First-principles data

- CuF6Mn (space group R-3): r2SCAN (remark: not the ground state) theoretical energy gap 0.00 eV
- Rh5W3 (space group Amm2): LDA (remark: doubtful: it includes the strain energy of another functional's geometry) formation energy from the elements -0.22 eV per atom
- YAlO3 (space group Pnma), +2.4% uniaxial strain along [100]: r2SCAN lattice parameter a 5.454 Å, lattice parameter b 7.327 Å, cell parameter along the c axis 5.153 Å, volumetric mass density 5.287 g/cm^3, average nearest-neighbor distance 1.974 Å, shortest bond length from Y to its first coordination sphere 2.258 Å; vs measured: YAlO3 (Pnma): a = 5.33, b = 7.37, c = 5.18 Å (on the paper's own axes); YAlO3 (orthorhombic, Pnma): density 5.35 g/cm³ (single crystal, undoped)
- 4H-germanium (space group P6_3/mmc): LDA mean atomic volume 22.6 A^3/atom; vs measured: Ge (Fd-3m): volume 22.64 Å³/atom (298 K, diffraction)
- AgCuIn2Se4 (space group I-4), under 4 GPa: PET-OMAD-S+D3(BJ) (machine-learned potential) (remark: without LO-TO splitting) top zone-centre optical mode 244 cm⁻¹
- AuB (space group P4/nmm), on the lattice of IrB: HSE06 theoretical energy gap 0.00 eV
- AgBaBr2I (space group C2/m): r2SCAN hole eff. mass (directional harmonic avg.) 0.977 m_e, Γ-point frequency of the computational cell's topmost phonon branch 143.3 cm⁻¹, formation energy referenced to the C2/m phases of BaAgI3 and BaAgBr3 17.49 meV/atom
- IrMoTiZr (space group F-43m), using the TiTaMoIr cell parameters: LDA DOS near EF (about ±0.2 eV) 0.770 states/eV per atom, average electron speed at the Fermi level 3.841 10⁵ m/s
- Sr2Ag6AlGa3 (space group P-6m2): MACE-MPA-0 (machine-learned potential) G_VRH 22.51 GPa, isotropic Young's modulus in the Voigt–Reuss–Hill (VRH) scheme 59.06 GPa, Γ-point frequency of the computational cell's topmost phonon branch 245.2 cm⁻¹, formation energy referenced to the P6/mmm phases of SrAg3Ga2 and SrAg3Al2 -0.937 meV/atom, Voigt-Reuss-Hill Poisson ratio ν_VRH 0.312, polycrystalline longitudinal sound velocity 3.485 km/s
- LiRhS2 (space group R-3m): r2SCAN conduction-band effective mass 0.74 m_e
- KLuSe2 (space group P-3m1), +2% (10-10) biaxial strain: r2SCAN mean atomic volume 29.1 A^3/atom
- Ag5Cu (space group Pmmm): EAM (force field) (remark: without LO-TO splitting) top zone-centre optical mode 183 cm⁻¹